Simulation summary

actinium gallium oxide (AcGaO3) in Pm-3m, #221 by r2SCAN meta-GGA → volume per atom 12.3 Å³/atom
cryolite-type sodium hexafluoroindate by G0W0@r²SCAN → calculated E_g^QP (G₀W₀) 10.24 eV
tilasite (CaMgAsO4F) by r2SCAN meta-GGA → volume per atom 12.1 Å³/atom [experiment: volume 12.11 Å³/atom (diffraction)]
magnesium titanium nitride (MgTi4N5) in Immm, #71 by r2SCAN meta-GGA → elongation of the crystal's equilibrium form 1.02, Wulff shape flatness 1, area-weighted mean surface energy from the Wulff construction 1.406 J/m², formation energy at a particle size of 5 nm -1.677 eV per atom, ECS sphericity 0.81
rubidium gallium oxide (RbGaO2) in Pbca, #61 by r2SCAN meta-GGA → heat of formation -2.01 eV per atom
yttrium zirconium nitride (YZr3N4) in Pm-3m, #221 by DFT (PBEsol) → volume per atom 12.3 Å³/atom
hexaiodobenzene (periodobenzene) by HSE06 hybrid DFT → calculated band gap 2.00 eV
SnHg2SiP4 in I-4, #82, (110)-oriented surface by the study of adsorption in HSE06 (starting from r²SCAN's structures) → CO adsorption energy (HSE06) -0.77 eV
TaSeS in P3m1, #156 by r²SCAN+rVV10 → interlayer sliding barrier 2.35 meV Å⁻², interlayer sliding barrier (at the harder gap if there are two) 2.35 meV Å⁻²
Sr2CuGeSi2 in Fmmm by DFT (PBEsol) → magnetic moment 0.00 μ_B/atom
lithium magnesium arsenide (LiMgAs) in F-43m, #216 by r2SCAN meta-GGA → volume per atom 19.6 Å³/atom
half-Heusler MnCoSb in F-43m by r2SCAN meta-GGA → volume per atom 16.7 Å³/atom
In4Se3S in P63/mmc by r²SCAN+rVV10 → heat of formation -0.66 eV per atom
Fe3Ir8 in C2/m, elements: metals by r2SCAN meta-GGA → lowest E_f (antisite pair) 0.02 eV
intermetallic Pd5GaAl2 in Cmmm, #65 by r2SCAN meta-GGA → mean E_vac for a set of vacancies 0.88 eV
PaB12 in Fm-3m, (111) surface by r²SCAN+rVV10 → γ_surf 3.33 J/m²
thortveitite (scandium pyrosilicate) in C2/m, #12 by r²SCAN (on a learned potential's structures, which DFT didn't relax again where its forces were small, with any size correction from that potential's own relaxations) → E_m (Cu_i, lowest-barrier path) 0.616 eV
hafnium cadmium nitride (Hf4Cd2N) in Fd-3m, #227 by r²SCAN+rVV10 → compression modulus 146 GPa
Rb6SeI4 in R-3c, #167 by r2SCAN meta-GGA → magnetic moment 0.00 μ_B/atom
intermetallic Ti3Cu4 in I4/mmm, #139 by r2SCAN meta-GGA (remark: the magnetic order is undecided) → largest atomic magnetic moment 0.37 Bohr magnetons, volume magnetization μ_0M 0.06 T, Fermi-level spin polarization magnitude 11 %, FM stabilisation energy against the most favourable competing order -1 meV per magnetic atom [experiment: ordered moment 0.17 μB (single crystal, for Ti, 5 K, single-crystal neutron diffraction)]
In2MgTe2Se2 in P-3m1, #164 by HSE06+D3 → calculated E_g (direct) 2.14 eV, calculated electronic band gap E_g with SOC included 1.84 eV, crystal density 5.41 g cm⁻³, ΔE vs. competing phases 16 meV/atom
Hf2S (dihafnium sulfide) in P6_3/mmc, #194 by DFT (PBEsol) → crystal density 11.42 g cm⁻³, ΔE vs. competing phases -7 meV/atom, DOS at the Fermi level 0.42 per eV per atom [experiment: density 11 g/cm³ (x-ray)]
sodium nickel arsenide (NaNi4As3) in P4/mmm, #123, (001)-oriented surface, treated as non-magnetic by r2SCAN meta-GGA → γ_surf 0.51 J/m²
BaScF5 in C2/c by r2SCAN meta-GGA → crystal density 4.83 g cm⁻³, ΔE vs. competing phases 32 meV/atom, cohesive energy 5.74 eV per atom